[GGA-PBEsol] NaCaSb [P4/nmm]: elastic constant C44 = 0.10 GPa
[PET-OMat-S (machine-learned potential)] Fe₂PtNi₉ [P4/mmm]: elastic constant C44 = 124.4 GPa
[PBE+D3(BJ)] ordered GeS₁.₅Se₀.₅ [P3m1] (remark: doubtful: the cell is unstable against strain in DFT): elastic constant C44 = 10.45 GPa, Poisson's ratio (Hill average) = 0.401
[r²SCAN] platinum: elastic constant C44 = 61.39 GPa, Poisson's ratio (Hill average) = 0.408, longitudinal speed of sound in a polycrystal = 3.993 km/s, transverse speed of sound in a polycrystal = 1.577 km/s, elastic Debye temperature = 213.7 K; vs observed: C44 76.5 GPa (single crystal, 300 K), Poisson's ratio 0.39 (298 K, annealed), longitudinal speed of sound 3.96 km/s (polycrystal, 293 K), transverse speed of sound 1730 m/s, or 1.73 km/s (293 K), Debye temperature 230 K (fcc)
[PBE+D3(BJ)] indium monotelluride [P6₃/mmc], on the lattice of InSe (remark: doubtful): elastic constant C44 = 14.89 GPa, Poisson's ratio (Hill average) = 0.359
[PET-OMat-S (machine-learned potential)] ordered In₀.₅Ga₀.₅Sb [P3m1]: elastic constant C44 = 17.63 GPa, Poisson's ratio (Hill average) = 0.273, Vickers hardness (empirical estimate) = 3.146 GPa, longitudinal speed of sound in a polycrystal = 3.538 km/s, transverse speed of sound in a polycrystal = 1.978 km/s, elastic Debye temperature = 203.6 K
[MACE-MPA-0 (machine-learned potential)] RhCoAl₂ [P4/mmm]: elastic constant C44 = 127.4 GPa, Poisson's ratio (Hill average) = 0.270, longitudinal speed of sound in a polycrystal = 6.938 km/s, transverse speed of sound in a polycrystal = 3.895 km/s, elastic Debye temperature = 553.5 K
[EAM (force field)] Fe₂CoPd [P-6m2]: elastic constant C44 = 40.24 GPa, Poisson's ratio (Hill average) = 0.370, longitudinal speed of sound in a polycrystal = 4.786 km/s, transverse speed of sound in a polycrystal = 2.171 km/s, elastic Debye temperature = 315.3 K
[PET-OMat-S (machine-learned potential)] Hf₄BNS₂ [P-3m1]: elastic constant C44 = 125.1 GPa
[MACE-MPA-0 (machine-learned potential)] Sc₅PtSb₃ [P6₃/mcm]: elastic constant C44 = 39.12 GPa, Poisson's ratio (Hill average) = 0.269, longitudinal speed of sound in a polycrystal = 4.353 km/s, transverse speed of sound in a polycrystal = 2.449 km/s, elastic Debye temperature = 290.6 K
[GFN1-xTB (tight binding)] gallium(III) phosphide [P6₃mc], on the lattice of InP: elastic constant C44 = 25.53 GPa, Poisson's ratio (Hill average) = 0.135, longitudinal speed of sound in a polycrystal = 4.625 km/s, transverse speed of sound in a polycrystal = 3.003 km/s, elastic Debye temperature = 328.1 K; vs observed: unstrained GaP (F-43m): Poisson's ratio 0.244 (isotropic average of measured elastic constants), longitudinal speed of sound 6.32 km/s (298 K), transverse speed of sound 3.75 km/s, Debye temperature 446 K (300 K)
[SevenNet-0 (machine-learned potential)] CoAgAl [P3m1]: elastic constant C44 = 20.77 GPa, Poisson's ratio (Hill average) = 0.409, longitudinal speed of sound in a polycrystal = 4.649 km/s, transverse speed of sound in a polycrystal = 1.821 km/s, elastic Debye temperature = 254.3 K
[SevenNet-0 (machine-learned potential)] Sc2BiAlO6 [R3]: elastic constant C44 = 61.89 GPa
[SevenNet-l3i5 (machine-learned potential)] ordered InP₀.₅Sb₀.₅ [P3m1]: elastic constant C44 = 16.43 GPa, Poisson's ratio (Hill average) = 0.311, Vickers hardness (empirical estimate) = 2.801 GPa, longitudinal speed of sound in a polycrystal = 3.673 km/s, transverse speed of sound in a polycrystal = 1.923 km/s, elastic Debye temperature = 202.5 K
[PET-OMat-S (machine-learned potential)] Mg₂MoB₆ [P6/mmm]: elastic constant C44 = 88.64 GPa
[PET-OMat-S+D3(BJ) (machine-learned potential)] ordered AlP₀.₅As₀.₅ [R3m]: elastic constant C44 = 37.61 GPa, Poisson's ratio (Hill average) = 0.276, Vickers hardness (empirical estimate) = 6.434 GPa, longitudinal speed of sound in a polycrystal = 6.678 km/s, transverse speed of sound in a polycrystal = 3.712 km/s, elastic Debye temperature = 442.9 K
[r²SCAN] Al [Fm-3m]: elastic constant C44 = 48.68 GPa, Poisson's ratio (Hill average) = 0.294, longitudinal speed of sound in a polycrystal = 7.346 km/s, transverse speed of sound in a polycrystal = 3.970 km/s, elastic Debye temperature = 525.0 K; vs observed: C44 28.5 GPa (cubic, single crystal, 298 K), Poisson's ratio 0.33 (>99.5% pure), longitudinal speed of sound 6320 m/s (acoustic wave velocities), transverse speed of sound 3.13 km/s (polycrystal, commercial purity foil, ultrasonic velocity), Debye temperature 390 K (fcc, 298 K)
[MEAM (force field)] MnFe₂Ni₃ [P4/mmm]: elastic constant C44 = 75.93 GPa
[GGA-PBEsol] AgHgO [P4/mmm]: elastic constant C44 = -2.56 GPa
[MACE-MPA-0 (machine-learned potential)] Ge₂Si₃C₃Sn₂ [P3m1]: elastic constant C44 = 29.31 GPa, Poisson's ratio (Hill average) = 0.343, Vickers hardness (empirical estimate) = 5.479 GPa, longitudinal speed of sound in a polycrystal = 5.579 km/s, transverse speed of sound in a polycrystal = 2.729 km/s, elastic Debye temperature = 353.9 K
[GGA-PBE] InGaAs2 [P3m1] (remark: doubtful): elastic constant C44 = 25.02 GPa, Poisson's ratio (Hill average) = 0.272, Vickers hardness (empirical estimate) = 4.277 GPa, longitudinal speed of sound in a polycrystal = 4.171 km/s, transverse speed of sound in a polycrystal = 2.334 km/s, elastic Debye temperature = 258.8 K
[revPBE] L12 Fe₃Pd: elastic constant C44 = 50.35 GPa, largest spin moment on one atom = 2.751 μB, Poisson's ratio (Hill average) = 0.453
[PET-OMat-S (machine-learned potential)] Zr₅SiN₈ [I-4]: elastic constant C44 = 57.33 GPa, Poisson's ratio (Hill average) = 0.378
[PET-OMAD-S (machine-learned potential)] CdHgZnTe₃ [P3m1]: elastic constant C44 = 12.29 GPa, Poisson's ratio (Hill average) = 0.350, longitudinal speed of sound in a polycrystal = 3.057 km/s, transverse speed of sound in a polycrystal = 1.470 km/s, elastic Debye temperature = 154.6 K
[GGA-PBE] molybdenum: elastic constant C44 = 100.8 GPa; vs observed: C44 109.2 GPa (single crystal, 273 K)
[MACE-MPA-0+D3(BJ) (machine-learned potential)] O3-NaCoO2 [R-3m]: elastic constant C44 = 60.40 GPa
[PET-OMat-S (machine-learned potential)] ScYN₂ [P4/mmm]: elastic constant C44 = 135.5 GPa, Poisson's ratio (Hill average) = 0.195, longitudinal speed of sound in a polycrystal = 8.228 km/s, transverse speed of sound in a polycrystal = 5.065 km/s, elastic Debye temperature = 703.4 K
[PET-MAD-S 1.6 (machine-learned potential)] BePbAs₂ [R3m]: elastic constant C44 = 29.59 GPa
[RPBE] gold: elastic constant C44 = 22.04 GPa, Poisson's ratio (Hill average) = 0.438, longitudinal speed of sound in a polycrystal = 2.838 km/s, transverse speed of sound in a polycrystal = 0.944 km/s, elastic Debye temperature = 120.9 K; vs observed: C44 42 GPa (fcc), Poisson's ratio 0.44 (polycrystal, 295 K), longitudinal speed of sound 3240 m/s (293 K, hard drawn), transverse speed of sound 1.2 km/s (polycrystal, 295 K), Debye temperature 170 K (3-layer polytype, calorimetric, Debye curve fitted where Cm = half of 3R)
[PET-OMat-S (machine-learned potential)] Mn₂GaAl₂Si [P4mm]: elastic constant C44 = 47.85 GPa
[PET-OMat-S (machine-learned potential)] TiCoAl2 [P4/mmm]: elastic constant C44 = 101.2 GPa, Poisson's ratio (Hill average) = 0.288
[GFN1-xTB (tight binding)] B₂NP [P-6m2] (remark: doubtful: it relaxed to a cell whose proportions differ from the given one's by over 8%): elastic constant C44 = 4.17 GPa, Poisson's ratio (Hill average) = 0.420